{"formula": "tetragonal NbZrSr2O6", "sg": "P4/mmm", "xc": "SevenNet-0 (machine-learned potential)", "remark": "without LO-TO splitting", "highest Γ-point phonon frequency [1/cm]": 670}
{"formula": "Ga", "sg": "Cmce", "case": "-3.6% biaxial strain in the (001) plane, other dimensions held", "xc": "RPBE", "remark": "without LO-TO splitting", "highest Γ-point phonon frequency [1/cm]": 230, "experiment": "unstrained Ga (Cmce): highest zone-centre phonon = 246 cm⁻¹ (Raman scattering)"}